When hexagonal WSi₂ (#180) (-0.8% uniaxial deformation along [112̄0]) is calculated with r2SCAN, the lowest optical phonon at the zone centre (negative if imaginary) is 161.4 cm⁻¹.
We ran r²SCAN-L on MgHf₂Zr (#99) and found that its density of states within about 0.2 eV of the Fermi level is 0.954 states/eV per atom and its mean Fermi velocity is 2.731 10⁵ m/s.
When BeCdHgS3 (P3m1) is calculated with r2SCAN, the lowest optical phonon at the zone centre (negative if imaginary) is 25.33 cm⁻¹.
When InGa₂AlAs₄ (#38) (-1% uniaxial deformation along [100]) is calculated with HSE06, the lowest optical phonon at the zone centre (negative if imaginary) is 51.28 cm⁻¹.
We ran HSE06 on Cd₂Zn₂SSe₃ (#156) and found that its calculated smallest direct gap is 1.888 eV.
When HgB₂C₈As₈ (#164) is calculated with r²SCAN+D3(BJ), the volume is 26.0 Å³ per atom.
We ran PET-OMat-S (machine-learned potential) on Sc2Sn (P63/mmc) (remark: without LO-TO splitting) and found that its highest zone-center phonon is 226 cm⁻¹.
When Zr4AlAsN2 (P-6m2) (on the lattice of Ti4AlAsN2) is calculated with AM05, the density of states within about 0.2 eV of the Fermi level is 0.315 states/eV per atom.
When RbScMgBr₆ (#149) is calculated with LAK, the calculated band gap is 3.93 eV.
We ran PBEsol on TlAlPAs (#8) and found that its shear modulus (Hill average) is 31.78 GPa, its Young's modulus (Hill average) is 81.68 GPa, its Poisson's ratio (Hill average) is 0.285, its longitudinal speed of sound in a polycrystal is 4.322 km/s and its transverse speed of sound in a polycrystal is 2.369 km/s.
When LiInMn₂Sn₂ (#74) is calculated with rev-vdW-DF2 (remark: doubtful), the spin polarisation near the Fermi level is -26.87 %.
When Sc₆Zn₂Al₃In (#107) is calculated with PBEsol, the density of states within about 0.4 eV of the Fermi level is 0.606 states/eV per atom, the shear modulus (Hill average) is 45.91 GPa, the Young's modulus (Hill average) is 116.0 GPa, the highest zone-centre vibration of the computed cell is 321.3 cm⁻¹, the energy of mixing from Sc3ZnAl2 and Sc3ZnIn2 in the P4/mmm structure is 7.225 meV/atom and the Poisson's ratio (Hill average) is 0.263.
We ran PET-OMat-S (machine-learned potential) on Ti₄InSiN₂ (#187) and found that its elastic constant C44 is 109.2 GPa, its Poisson's ratio (Hill average) is 0.247, its longitudinal speed of sound in a polycrystal is 7.004 km/s, its transverse speed of sound in a polycrystal is 4.061 km/s and its elastic Debye temperature is 563.8 K.
When HfSnO₄ (#119) (biaxially strained by -0.8% in the (110) plane) is calculated with r2SCAN, the calculated band gap is 3.90 eV.
We ran r2SCAN on LuZrPd₂Sb₂ (#164) and found that its formation energy is -0.85 eV per atom.
When MoSnS2Se2 (P-6m2) is calculated with HSE06+D3(BJ) (remark: without LO-TO splitting), the highest zone-center phonon is 444 cm⁻¹.
Experiment gives Al2Te3 (phase not stated) at ambient pressure a density of 4.54 g/cm³. When Al₂Te₃ (#9) (external pressure of 1.5 GPa) is calculated with r2SCAN, the lattice constant a is 7.213 Å, the lattice constant b is 12.61 Å, the lattice constant c is 7.192 Å, the density is 4.681 g/cm³, the mean distance to the nearest neighbour is 2.584 Å and the shortest distance from Al to its first shell of neighbours is 2.538 Å.
We ran BEEF-vdW on InAsS (#11) and found that its shear modulus (Hill average) is 20.38 GPa, its Young's modulus (Hill average) is 49.01 GPa, its Poisson's ratio (Hill average) is 0.202, its longitudinal speed of sound in a polycrystal is 3.298 km/s, its transverse speed of sound in a polycrystal is 2.015 km/s and its elastic Debye temperature is 228.2 K.
When Al₆PAs₅ (#115) (external pressure of 3 GPa) is calculated with GW (G₀W₀@r²SCAN), the calculated smallest direct gap is 2.190 eV.
We ran PET-OMat-S (machine-learned potential) on HfAuGa (#216) (remark: without LO-TO splitting) and found that its highest zone-center phonon is 167 cm⁻¹.
When Hg₂SiGePAs₃ (#1) is calculated with r2SCAN, the lowest optical phonon at the zone centre (negative if imaginary) is 29.45 cm⁻¹.
We ran r2SCAN on In₂GaSb₃ (#156) and found that its density is 5.555 g/cm³, its mean distance to the nearest neighbour is 2.746 Å, its lattice constant a is 4.538 Å, its lattice constant c is 11.14 Å and its mean distance from the Sb site to its 4 nearest neighbours is 2.782 Å.
In experiments on unstrained CuAlO2 (R-3m), the static permittivity is 5.5 (single crystal, along c, polarized infrared reflectance). We ran PBEsol on 3R-CuAlO₂ (biaxially strained by +2% in the (101̄0) plane) and found that its static dielectric constant is 9.8.
We ran LMBJ on Ca₂ZnO₃ (#9) (remark: doubtful) and found that its hole mass (harmonic mean over directions) is 4.687 m_e.